When orthorhombic Zr3AlO in Cmcm is calculated with DFT (r2SCAN), the a-axis lattice constant is 3.389 angstrom, the b lattice parameter is 11.43 angstrom and the length of lattice vector c is 8.901 angstrom.
We ran DD-RSH-CAM on orthorhombic MgGa2GeN4 in Pmm2 and found that its calculated energy gap is 2.75 eV.
When a substitutional vanadium impurity at the Cr site (next to 4 Cr and 4 Ti) in cubic TiCr2Mn in F-43m (1 of 16 replaced) is calculated with hybrid DFT (HSE06), the density of electronic states g(E) within roughly 0.4 eV on either side of the Fermi level is 0.635 states/eV per atom.
When the (001) surface of lacunar spinel V4GeSe8 in F-43m (10.0 Å film) is calculated with PBEsol+DMFT, the largest long-lived d-shell local moment in the paramagnetic state is 1.102 μ_B, the max. instantaneous d moment is 2.087 μ_B and the m*/m_band is 2.333.
When monoclinic Ba5Mg4In4 in C2/m is calculated with PET-OMAD-S (machine-learned potential), the volume is 33.9 Å3/atom.
When tetragonal BaNiGa3(100) surface in I4mm (film thickness 11.0 Å) is calculated with hybrid DFT (HSE06), the density of electronic states g(E) within roughly 0.2 eV on either side of the Fermi level is 0.543 states/eV per atom.
When hexagonal Co3PdNi2 in P-6m2 is calculated with vdW-DF2 (remark: doubtful: it includes the strain energy of another functional's geometry), the formation energy per atom is 0.15 eV atom⁻¹.
We ran r²SCAN+D3(BJ) on a neutral native Zr interstitial in hexagonal Zr6Al2P in P-62m (periodic cell with 27 atoms) and found that its density of electronic states g(E) within roughly 0.4 eV on either side of the Fermi level is 0.771 states/eV per atom.
We ran OFR2 on a substitutional Ga impurity at the Au site in monoclinic Zr2AuAl2 in C2/m (1 of 6 replaced) and found that its density of electronic states g(E) within roughly 0.4 eV on either side of the Fermi level is 0.600 states/eV per atom.
We ran optB88-vdW on a substitutional Ca impurity at the La site in tetragonal LaCu2Zn4 in I4/mmm (1 of 4 replaced) (remark: doubtful: it includes the strain energy of another functional's geometry) and found that its substitution energy is -0.08 eV.
When a substitutional Pd impurity at the Cu site in tetragonal CuPN2 in I-42d (1 of 16 replaced) is calculated with r²SCAN+rVV10, the net spin magnetic moment per cell is 1 μ_B and the maximum spin magnetic moment on a single atom is 0.574 μ_B.
We ran DFT (PBEsol) on a substitutional Re impurity at the Pb site in rock-salt lead monotelluride in Fm-3m (12.5% Re substitution) and found that its calculated HOMO-LUMO gap is 0.000 eV.
We ran DFT (r2SCAN) on a neutral vacant O site (site 1 of 3) in orthorhombic Cs3ReO5 in Cmcm (36-atom simulation cell, with respect to the elemental phases) and found that its defect formation energy is 3.44 eV.
When a substitutional Ga impurity at the Sn site in Mo6SnSe8 Chevrel phase (1 of 4 replaced) is calculated with MACE-MPA-0 (machine-learned potential), the substitution energy is 0.10 eV.
We ran r²SCAN+rVV10 on rhombohedral IrRh2CoAl4(10-10) surface in R-3m (film thickness 3.6 Å) and found that its calculated energy gap is 0.00 eV.
We ran PET-OMat-S (machine-learned potential) on ScCuSSe in C2/m and found that its K0 is 64 GPa.
When a substitutional Ge impurity at the Mo site in 3R-moly disulfide in R3m (1 of 16 replaced) is calculated with HSE06+D3(BJ) (remark: doubtful: it includes the strain energy of another functional's geometry), the substitution energy is 5.64 eV.
We ran HISS on monoclinic dipotassium cyanamide(100) surface in C2/m (film thickness 8.1 Å) and found that its E_vac − E_CBM is 0.99 eV.
We ran DFT (r2SCAN) on monoclinic Ba4Sn3Ge9 in Cm (remark: doubtful: it includes the strain energy of another functional's geometry) and found that its formation energy per atom is -0.33 eV atom⁻¹.
When a two-dimensional crystal of tetragonal Ni5GeS2 in I4/mmm (thickness of 2 layers) is calculated with rVV10, the cleavage energy is 0.57 J/m2.
When the (100) surface of TiWSi4 in C2/m (13.6 Å film) is calculated with WC, the density of electronic states g(E) within roughly 0.2 eV on either side of the Fermi level is 0.530 states/eV per atom.
When monoclinic Pt5Ni7 in C2/m is calculated with DFT (r2SCAN), the magnetization M is 0.62 Bohr magnetons per atom.
Experimentally, bulk WO2Cl2 (Cc) has a band gap of 2.8 eV (UV-vis diffuse reflectance). When a two-dimensional crystal of monoclinic tungstyl chloride in Cc (layer number N = 1) is calculated with GW (G₀W₀@r²SCAN), the calculated Eg^dir is 5.104 eV.
We ran PET-OMAD-S (machine-learned potential) on Al3BP3As in Pmm2 and found that its Debye temperature derived from elastic moduli is 514.2 K.